GLLB-SC predicts that ordered PbS₀.₂₅Se₀.₇₅ (space group P4/mmm) has a calculated min. direct gap of 0.959 eV.
r2SCAN gives Tl₂PBi (space group I4̄2d) a DOS within ~0.2 eV of E_F of 0.093 states/eV per atom.
GW (G₀W₀@r2SCAN) gives Si2CN4 (space group Aea2) (+2.25% shear strain between [001] and [100]) a calculated min. direct gap of 6.855 eV.
PET-OMat-S (machine-learned potential) predicts that Y3InN (space group Pm-3m) has a volume per atom of 22 Å3/atom.
WC predicts that SnInLiTe₃Se (space group P1) has an enthalpy of formation of -0.4 eV per atom.
LDA predicts that FeNi5Ga2 (space group I4/mmm) (remark: doubtful: it includes the strain energy of another functional's geometry) has an enthalpy of formation of -0.3 eV per atom.
HSE06 predicts that VGe₂ (space group I4/mmm) ([001]–[110] shear strain: +3.6%) (remark: without LO-TO splitting) has a highest-frequency Γ mode without LO–TO splitting of 264 1/cm.
PBEsol predicts that Ca2Si (space group Fm-3m) has a volume per atom of 30 Å3/atom.
r2SCAN gives AlB₃As₂P₂ (space group Fmm2) an average electron effective mass of 0.33 m_e.
PET-OMAD-S (machine-learned potential) predicts that AlZr₃ (space group P6₃/mmc) has an enthalpy of formation of -0.3 eV per atom.
PBEsol predicts that Na2ZnGeSeS3 (space group Cm) (on the lattice of Na2ZnSnSeS3) (remark: without LO-TO splitting) has a highest-frequency Γ mode without LO–TO splitting of 348 1/cm.
PBEsol predicts that AuLa₂CaSr (space group P4/mmm) has an elastic constant C33 of 54.52 GPa, an elastic constant C44 of 11.07 GPa, a Poisson's ratio (Hill) of 0.335, a longitudinal sound velocity v_l (polycrystalline) of 3.150 km s⁻¹, an isotropic aggregate V_S of 1.570 km s⁻¹ and a θ_D from the mean sound velocity of 153.7 K.
HSE06 gives Ti₃N (space group R3̄c) a volume per atom of 14 Å3/atom.
PBEsol predicts that Ru2CoAl4 (space group R-3m) has a compression modulus of 167 GPa.
HISS predicts that ZrGeSb (space group P4/nmm) (+1% [001] uniaxial strain) has a DOS within ~0.2 eV of E_F of 0.273 states/eV per atom, a strain energy of 1.324 meV atom⁻¹ and a σ (uniaxial, tension positive) of 2.136 GPa.
PET-OMAD-S (machine-learned potential) predicts that ordered Cd₀.₅Zn₀.₅S₀.₈₇₅Se₀.₁₂₅ (space group P3m1) has an enthalpy of formation of -0.7 eV per atom.
PBEsol predicts that Zn₅Sc (space group F4̄3m) has a wavenumber of the lowest-lying optical phonon at the Brillouin zone centre (negative if imaginary) of 73.37 1/cm.
r2SCAN predicts that MoLi₃O₃F₃ (space group R3) (ε_biax = -1% in the (0001) plane) has a unit cell dimension a of 4.990 Å, a c lattice constant of 13.94 Å, a mass per unit volume of 3.675 g cm⁻³, an average distance from each atom to its closest neighbor of 1.872 Å, a distance from fluorine to the closest atom in its first coordination shell of 1.938 Å and a distance from fluorine to the furthest atom in its first coordination sphere of 2.129 Å.
PBEsol gives Ag₃Sb (space group Pmmn) an enthalpy of formation of 0.0 eV per atom. In the lab, it shows a formation enthalpy of -0.5199 kJ/mol (powder).
r2SCAN+rVV10 gives Cd₂MgS₂Se (space group Imm2) (2 GPa) a volume per atom of 24 Å3/atom.
PBEsol gives MgBaAsBr (space group P4/nmm) (ε_biax = -2% in the (110) plane) a strain energy of 5.391 meV atom⁻¹ and a mean in-plane normal stress in the tension-positive convention of -1.581 GPa.
HSE06 predicts that MgNa₂KH₅ (space group Immm) has a calculated band gap of 3.9 eV.
GW (G₀W₀@r2SCAN) predicts that Ca₂LiPSe (space group P4/mmm) (ε_biax = -3% in the (001) plane) has a calculated band gap of 2.6 eV.
PBEsol predicts that cristobalite-type PNO (space group I2₁2₁2₁) (+0.8% [100] uniaxial strain) has a static relative permittivity of 6.